First-principles data

[r²SCAN+rVV10] K4Li6Cd2S7 [I-4m2]: atomic volume = 21.0 Å³/atom
[r2SCAN] LuMnAl [P4122]: atomic volume = 18.7 Å³/atom
[r2SCAN] KFe₃SiO₇ [Cm]: atomic volume = 13.6 Å³/atom
[r²SCAN+rVV10] CaY2Se4 [Fd-3m]: atomic volume = 30.3 Å³/atom
[r²SCAN+rVV10] SrNi2O5 [C2/c]: atomic volume = 11.8 Å³/atom
[r2SCAN] LiRhBi [F-43m]: atomic volume = 20.1 Å³/atom
[PBE] Ag₅SbS₄ [Cmc2₁]: atomic volume = 22.3 Å³/atom; vs experimental value: volume 20.80 Å³/atom (diffraction)
[r2SCAN] LiCa6Al [I4/mmm]: atomic volume = 35.3 Å³/atom
[r²SCAN+rVV10] K₂Ba₃Se₃S₃ [Pmm2]: atomic volume = 32.6 Å³/atom
[r2SCAN] Sc2OsPd [Fm-3m]: atomic volume = 16.9 Å³/atom
[HSEsol] CsAu₃Te₂ [P-3m1]: atomic volume = 34.4 Å³/atom
[r2SCAN] La₂BiAs [R-3m]: atomic volume = 33.2 Å³/atom